Computed values

* LiSr3AlAs2Se2 [P2/m]: DFT-r2SCAN atomic volume 26.4 A^3/atom
* Li2Mg8InGaO12 [C2/m]: r2SCAN+rVV10 B_0 164 GPa
* ZnAlON [P41]: DFT-r2SCAN E_form -1.67 eV/atom
* CsTmCdTe3 [Cmcm]: G₀W₀@r2SCAN, before the exciton (remark: 4f levels left out) computed G₀W₀ quasiparticle gap (excitonic effects neglected) 2.89 eV
* WTc2Si [P4/mmm]: DFT-r2SCAN E_form -0.29 eV/atom
* NaBi3O8 [C2/m]: HSE06 with spin-orbit coupling E_g,dir − E_g (HSE06+SOC) 0.00 eV, decrease in the HSE06 bandgap on including SOC -0.04 eV
* BaMg(CO3)2 (barium magnesium carbonate) [R-3m]: DFT-r2SCAN shear modulus G 37 GPa, Young's modulus of elasticity 96 GPa
* CsLiTe [P4/nmm], (100)-oriented surface: band alignment in G0W0 (on r2SCAN's bands) G₀W₀ ionisation potential (IP) 5.06 eV, electron affinity χ at the G_0W_0 level 1.15 eV
* AcGe2 [I41/amd], elements: metals: DFT-r2SCAN (remark: another defect is cheaper) lowest antisite pair formation energy 5.69 eV
* Pd3In2P [Cmcm]: DFT-r2SCAN atomic volume 17.9 A^3/atom
* PbScS2 [R-3m]: DFT-r2SCAN B_0 58 GPa
* Sr9B8O7N12 [Pm]: r2SCAN+rVV10 ρ_calc 3.90 g cm⁻³, formation energy with respect to competing phases 139 meV per atom, atomization energy per atom 5.83 eV/atom
* CaLaScHfO6 [P21]: a hybrid's calculation of manganese's light (HSE06 ΔSCF on r2SCAN+U's structure, scaled to measurement) emission energy E_em of Mn²⁺ 1.96 eV
* KYTe2 [R-3m]: r2SCAN+rVV10 B_0 32 GPa
* MgZnBe2Te4 [P2/m]: HSE06 with spin-orbit coupling where it matters, at 300 K hole density-of-states effective mass (HSE06) 0.58 m_0
* K2TeOF4 [Cmcm]: r2SCAN+rVV10 atomic volume 16.8 A^3/atom [measured: volume 17.95 Å³/atom (diffraction)]
* In3AlO6 [R-3]: DFT-HSE06 computed band gap E_g 3.34 eV
* CdCoS2 [R-3m]: r2SCAN+rVV10 atomic volume 17.4 A^3/atom
* Cr5B6 [Cmmm], (081) surface: DFT-r2SCAN work function φ 4.96 eV
* Rb7Er6IrS14 [R-3]: the study of doping limits (r2SCAN, against HSE06's band edges) lowest Fermi level attainable by p-type doping, referenced to the VBM -0.41 eV, n-type doping limit below the CBM 1.03 eV
* RbSc3Hf2N6 [P63/mmc]: DFT-r2SCAN E_form -1.87 eV/atom
* CsAgHg2Si2Te6 [P-1]: r2SCAN+rVV10 atomic volume 35.0 A^3/atom
* Na2AgAl13Te20 [P1], (10-1) surface: DFT-r2SCAN specific surface energy 0.19 J m⁻²
* InCrNbO7 [P-3]: r2SCAN+rVV10 B_0 60 GPa
* NiO2 (nickel dioxide) [Fd-3m], (311)-oriented surface, spin-restricted: r2SCAN+U specific surface energy 1.81 J m⁻²
* Hf2TaOs4In [P4/mmm]: DFT (LDA) atomic volume 16.1 A^3/atom
* CsIr2P2 [I4/mmm]: r2SCAN+rVV10 E_form -0.75 eV/atom
* Pd3PtAs8 [P21/c]: r2SCAN+rVV10 magnetic moment per atom 0.00 μ_B/atom
* LaPdNH2 [P4/mmm]: DFT-r2SCAN shear modulus G 70 GPa, Young's modulus of elasticity 180 GPa
* Sc7Ge4 [C2/m], elements: metals: DFT-r2SCAN lowest antisite pair formation energy 2.19 eV
* LiNiVO4 (lithium nickel vanadate) [P4122]: r2SCAN+U E_form -2.13 eV/atom
* Tl2CuVSe4 [C2]: DD-r2SCANH with spin-orbit coupling minimum direct energy gap less the fundamental gap with the dielectric-dependent hybrid DD-r²SCANH 0.35 eV